Calculated properties

We ran HSE06@PBE on Bi2Sb2SeTe5 in Cm and found that its theoretical bandgap energy is 0.3 eV. We ran GGA-PBEsol on MoAg in P-6m2, no. 187 and found that its near-Fermi-level density of states (DOS, window half-width ≈ 0.2 eV) is 0.733 states/eV per atom and its avg. Fermi velocity vF is 5.924 10⁵ m/s. When rock-salt SrO in Fm-3m (at 2 GPa) is calculated with r²SCAN, the a-axis lattice constant is 5.134 Å, the volumetric mass density is 5.085 g cm⁻³, the avg. NN distance rNN is 2.567 Å, the shortest center-to-vertex distance in the O coordination polyhedron is 2.567 Å, the maximum first-shell bond length around oxygen is 2.567 Å and the relative volume change is -2.015 %. Measurements on SrO (cubic, Fm-3m) at ambient pressure find a density of 5.1 g/cm³ (298 K). Measurements on SrO (rocksalt, Fm-3m) at ambient pressure find a = 5.16 Å (298 K). We ran optB88-vdW on WTi3Si4 in Pmm2, no. 25 (ε = -4.5% along [001], all other strain components zero) and found that its near-Fermi-level density of states (DOS, window half-width ≈ 0.2 eV) is 0.474 states/eV per atom. We ran GGA-PBE on a nanosheet of HfSTe (remark: doubtful) and found that its vacuum work function is 4.7 eV. When SrCaCd4Sb4 in P-3m1 (+0.5% biaxial strain in the (0001) plane) is calculated with GGA-PBEsol, the a-axis lattice constant is 4.697 Å, the length of lattice vector c is 15.17 Å, the volumetric mass density is 6.100 g cm⁻³, the avg. NN distance rNN is 2.954 Å, the shortest center-to-vertex distance in the Ca coordination polyhedron is 3.226 Å and the maximum first-shell bond length around calcium is 3.226 Å. We ran GGA-PBEsol on Ba2MnVSb4 in I-4m2, no. 119 (remark: not the ground state) and found that its near-Fermi-level density of states (DOS, window half-width ≈ 0.2 eV) is 0.745 states/eV per atom, its spin polarization near EF is -15.67 % and its highest spin moment of any atom is 3.165 Bohr magnetons. We ran DFT-LDA on Pb3P2As4Cl4 in P3m1, no. 156 and found that its theoretical bandgap energy is 0.0 eV. When SrNbNi4O8 in P4/m is calculated with PBE+U, the highest spin moment of any atom is 1.600 Bohr magnetons. When KLiCu2Te2 in P-3m1, no. 164 is calculated with GGA-PBE, the volume per atom is 24 Å³ per atom. When Zr3CN2 in C2/m, no. 12 (44% unlike-species pairs, C2/m ordering) is calculated with r²SCAN, the near-Fermi-level density of states (DOS, window half-width ≈ 0.4 eV) is 0.275 states/eV per atom. We ran GGA-PBEsol on TiMnGa2 in Cmmm and found that its a-axis lattice constant is 5.359 Å, its lattice parameter b is 10.82 Å, its length of lattice vector c is 3.876 Å, its volumetric mass density is 7.162 g cm⁻³ and its avg. NN distance rNN is 2.637 Å. We ran PBE+D3(BJ) on SbI3Cl8 in P-1, no. 2 (ε = +1% along [100], all other strain components zero) and found that its avg. NN distance rNN is 2.448 Å, its shortest center-to-vertex distance in the I coordination polyhedron is 2.386 Å and its maximum first-shell bond length around iodine is 2.919 Å. When Ca2ZnBi2 in Ibam, no. 72 is calculated with PET-MAD-S 1.6 (machine-learned potential), the bulk elastic modulus is 36 GPa. We ran GGA-PBEsol on Fe6PtNi in P4/mmm and found that its magnetization M is 2.1 μB per atom. When Sr2TiNbO6 in P4/mmm, no. 123 (+0.8% uniaxial strain parallel to [110]) is calculated with r²SCAN, the volume per atom is 13 Å³ per atom. We ran GGA-PBEsol on D03 Fe3Ga in Fm-3m (spins ferromagnetic) and found that its formation energy per atom is -0.1 eV/atom. When β-SbO2 (-1.5% uniaxial strain parallel to [100]) is calculated with PET-OMAD-S+D3(BJ) (machine-learned potential) (remark: without LO-TO splitting), the maximum zone-center phonon frequency (no LO-TO splitting) is 758 cm-1. When Mg2CdO3 in Immm, no. 71 (ε_biax = +3% in the (001) plane) is calculated with GGA-PBEsol, the reciprocal of the direction-averaged inverse hole effective mass is 1.166 m_0, the E_strained − E_unstrained is 16.80 meV/atom and the average in-plane stress (tensile positive) is 8.293 GPa. When BaPbAl4Te8 in P422, no. 89 (ε_biax = -1.5% in the (001) plane) is calculated with SevenNet-l3i5 (machine-learned potential), the E_strained − E_unstrained is 2.127 meV/atom and the average in-plane stress (tensile positive) is -0.681 GPa. We ran GGA-PBEsol on Al3GaO6 in R3, no. 146 and found that its reciprocal of the direction-averaged inverse hole effective mass is 1.712 m_0. We ran GGA-PBE on Na2Sn2O5 in P4/mmm (remark: doubtful) and found that its near-Fermi-level density of states (DOS, window half-width ≈ 0.2 eV) is 0.057 states/eV per atom. When Sr2CuO3 in Immm, no. 71 (ε_biax = -1.6% in the (001) plane) is calculated with PET-OMat-S (machine-learned potential), the volume per atom is 15 Å³ per atom. When unstrained Sr2CuO3 (Immm) is measured, the volume is 14.54 Å³/atom (diffraction). We ran DFT-LDA on HfSiO4 in I41md, no. 109 (external pressure of 15 GPa) and found that its theoretical bandgap energy is 3.3 eV. Measurements on HfSiO4 (amorphous) at ambient pressure find a band gap of 6.0 eV.